DFT results

Task: estimate the rev-vdW-DF2 result for MgSnO2 (P4mm).
Answer: lattice parameter a 3.868 Å, unit-cell edge length c 4.799 Å, theoretical density 4.046 g/cm³ and mean distance to the closest neighbouring atom 2.056 Å

Q: What does r²SCAN give for rhombohedral VWCN (R3m, #160) (+1% uniaxial deformation along [0001])?
A: The lattice parameter a is 3.021 Å, the unit-cell edge length c is 14.97 Å, the theoretical density is 10.98 g/cm³, the mean distance to the closest neighbouring atom is 2.065 Å, the minimum distance from W to its nearest neighbors is 2.146 Å and the distance from tungsten to the furthest atom in its first coordination sphere is 2.169 Å.

Q: What does PBEsol give for cubic perovskite PbSnO3 (at 4 GPa, starting from the Pm-3m structure)?
A: The lattice parameter a is 4.038 Å, the theoretical density is 9.428 g/cm³, the mean distance to the closest neighbouring atom is 2.186 Å and the shortest Pb nearest-neighbor distance is 2.856 Å.
Measurements on PbSnO3 (phase not stated) at ambient pressure find a density of 8.1 g/cm³.

Task: estimate the PBEsol result for trigonal CdHgS2 (P3m1, #156) (+1% uniaxial deformation along [11-20]).
Answer: lattice parameter a 4.142 Å, unit-cell edge length c 13.49 Å, theoretical density 6.205 g/cm³, mean distance to the closest neighbouring atom 2.537 Å, minimum distance from S to its nearest neighbors 2.530 Å and distance from sulfur to the furthest atom in its first coordination sphere 2.554 Å

Task: estimate the PBE result for trigonal InGaN2 (P3m1, #156).
Answer: lattice parameter a 3.398 Å, unit-cell edge length c 5.562 Å, theoretical density 6.345 g/cm³, mean distance to the closest neighbouring atom 2.017 Å, minimum distance from Ga to its nearest neighbors 1.946 Å and distance from gallium to the furthest atom in its first coordination sphere 2.051 Å

Q: What does PBEsol give for antiperovskite Ti3InC (Pm-3m, #221)?
A: The lattice parameter a is 4.198 Å, the theoretical density is 6.070 g/cm³ and the mean distance to the closest neighbouring atom is 2.273 Å.
In the lab, Ti3InC (Pm-3m) shows a = 4.207 Å (perovskite, carbon content approximate).

Task: estimate the r²SCAN result for Mg3Zn5S8 (Pm) (-1% biaxial strain in the (100) plane).
Answer: lattice parameter a 6.789 Å, unit-cell parameter b 3.838 Å, unit-cell edge length c 12.55 Å, theoretical density 3.333 g/cm³, mean distance to the closest neighbouring atom 2.343 Å and minimum distance from Zn to its nearest neighbors 2.319 Å

Task: estimate the PBE+D3(BJ) result for trigonal ZrMo2ReS8 (P3m1, #156).
Answer: lattice parameter a 3.262 Å, unit-cell edge length c 23.76 Å, theoretical density 5.503 g/cm³, mean distance to the closest neighbouring atom 2.435 Å, minimum distance from Mo to its nearest neighbors 2.425 Å and distance from molybdenum to the furthest atom in its first coordination sphere 2.428 Å

Q: What does PBEsol give for fcc Au (under an applied pressure of 7.5 GPa)?
A: The lattice parameter a is 4.030 Å, the theoretical density is 19.98 g/cm³, the mean distance to the closest neighbouring atom is 2.850 Å, the minimum distance from Au to its nearest neighbors is 2.850 Å, the distance from gold to the furthest atom in its first coordination sphere is 2.850 Å and the dilatation ΔV/V is -3.739 %.
In experiments on Au (Fm-3m) at ambient pressure, the density is 19.3 g/cm³ (pure). In experiments on Au (fcc, Fm-3m) at ambient pressure, a = 4.078 Å.

Q: What does PBE give for orthorhombic MnPBr (Pca2_1, #29) (non-spin-polarized)?
A: The lattice parameter a is 5.820 Å, the unit-cell parameter b is 6.064 Å, the unit-cell edge length c is 5.706 Å, the theoretical density is 5.469 g/cm³ and the mean distance to the closest neighbouring atom is 2.336 Å.

Q: What does PBE+U give for orthorhombic KSrVO3 (Cmce, #64)?
A: The lattice parameter a is 5.818 Å, the unit-cell parameter b is 11.41 Å and the unit-cell edge length c is 12.47 Å.

Task: estimate the PBE result for rhombohedral ScInO3 (R3c, #161) (biaxially strained by -3% in the (0001) plane).
Answer: lattice parameter a 5.295 Å, unit-cell edge length c 15.06 Å, theoretical density 5.662 g/cm³, mean distance to the closest neighbouring atom 2.059 Å, minimum distance from Sc to its nearest neighbors 2.043 Å and distance from scandium to the furthest atom in its first coordination sphere 2.205 Å

Q: What does PBE give for tetragonal B2NAs (P-4m2, #115) (-1% uniaxial deformation along [001])?
A: The lattice parameter a is 3.005 Å, the unit-cell edge length c is 4.263 Å, the theoretical density is 4.771 g/cm³, the mean distance to the closest neighbouring atom is 1.785 Å, the minimum distance from N to its nearest neighbors is 1.719 Å and the distance from nitrogen to the furthest atom in its first coordination sphere is 1.719 Å.

Q: What does rev-vdW-DF2 give for SiSeBr2 (C2/m)?
A: The lattice parameter a is 14.86 Å, the unit-cell parameter b is 3.289 Å, the unit-cell edge length c is 9.579 Å, the theoretical density is 4.225 g/cm³, the mean distance to the closest neighbouring atom is 2.357 Å and the conventional unit cell angle β is 116.4 degrees.

Q: What does PBE give for tetragonal Na2TaNbO6 (P4/mmm, #123) (biaxially strained by -1% in the (001) plane)?
A: The lattice parameter a is 3.936 Å, the unit-cell edge length c is 7.977 Å, the theoretical density is 5.588 g/cm³, the mean distance to the closest neighbouring atom is 2.135 Å, the minimum distance from Ta to its nearest neighbors is 1.968 Å and the distance from tantalum to the furthest atom in its first coordination sphere is 2.001 Å.

Task: estimate the PBEsol result for cubic InAlSb2 (F-43m, #216).
Answer: lattice parameter a 12.68 Å, theoretical density 5.019 g/cm³ and mean distance to the closest neighbouring atom 2.715 Å

Task: estimate the PBE+D3(BJ) result for 2H-SnS2 (P-3m1).
Answer: lattice parameter a 3.667 Å, unit-cell edge length c 5.799 Å, theoretical density 4.495 g/cm³, mean distance to the closest neighbouring atom 2.582 Å, minimum distance from S to its nearest neighbors 2.582 Å and distance from sulfur to the furthest atom in its first coordination sphere 2.582 Å
In experiments on it, a = 3.649, c = 5.902 Å (single crystal, grown by chlorine vapor transport, 730-680 C, X-ray diffraction) and the density is 4.5 g/cm³ (berndtite, synthetic).

Q: What does PBEsol give for MnNiAsBr (P3m1) (at 4 GPa)?
A: The lattice parameter a is 3.492 Å, the unit-cell edge length c is 6.044 Å, the theoretical density is 6.985 g/cm³, the mean distance to the closest neighbouring atom is 2.437 Å, the minimum distance from Ni to its nearest neighbors is 2.330 Å and the distance from nickel to the furthest atom in its first coordination sphere is 2.692 Å.

Task: estimate the PBE result for monoclinic HfZrO4 (Pc, #7) (biaxially strained by -1.5% in the (001) plane).
Answer: lattice parameter a 5.089 Å, unit-cell parameter b 5.139 Å, unit-cell edge length c 5.419 Å, theoretical density 7.919 g/cm³, mean distance to the closest neighbouring atom 2.065 Å and minimum distance from Zr to its nearest neighbors 2.030 Å

Task: estimate the PBEsol result for tetragonal NbO2 (I4_1/a, #88) (biaxially strained by -0.75% in the (001) plane).
Answer: lattice parameter a 9.529 Å, unit-cell edge length c 6.028 Å, theoretical density 6.063 g/cm³, mean distance to the closest neighbouring atom 1.944 Å, minimum distance from Nb to its nearest neighbors 1.920 Å and distance from niobium to the furthest atom in its first coordination sphere 2.159 Å
Measurements on unstrained NbO2 (tetragonal, I41/a) find a density of 5.9 g/cm³ (theoretical density).

Task: estimate the PBE result for trigonal SrCaCu2Sb2 (P-3m1, #164) (-2% uniaxial deformation along [0001]).
Answer: lattice parameter a 4.526 Å, unit-cell edge length c 8.387 Å, theoretical density 5.562 g/cm³, mean distance to the closest neighbouring atom 2.851 Å, minimum distance from Ca to its nearest neighbors 3.240 Å and distance from calcium to the furthest atom in its first coordination sphere 3.291 Å

Q: What does rev-vdW-DF2 give for hexagonal MoSeTe (P-6m2, #187) (biaxially strained by +1.5% in the (0001) plane)?
A: The lattice parameter a is 3.475 Å, the unit-cell edge length c is 27.01 Å, the theoretical density is 7.114 g/cm³, the mean distance to the closest neighbouring atom is 2.637 Å, the minimum distance from Te to its nearest neighbors is 2.726 Å and the distance from tellurium to the furthest atom in its first coordination sphere is 2.735 Å.

Q: What does r²SCAN give for marcasite-type FeSe2 (Pnnm)?
A: The lattice parameter a is 4.782 Å, the unit-cell parameter b is 5.759 Å, the unit-cell edge length c is 3.583 Å, the theoretical density is 7.195 g/cm³ and the mean distance to the closest neighbouring atom is 2.361 Å.
In experiments on it, a = 4.804, b = 5.784, c = 3.586 Å (diffraction, on the paper's own axes) and the density is 7.134 g/cm³ (300 K).

Task: estimate the PBEsol result for trigonal HfZrTiO6 (P3m1, #156).
Answer: lattice parameter a 3.529 Å, unit-cell edge length c 8.495 Å, theoretical density 7.495 g/cm³ and mean distance to the closest neighbouring atom 2.105 Å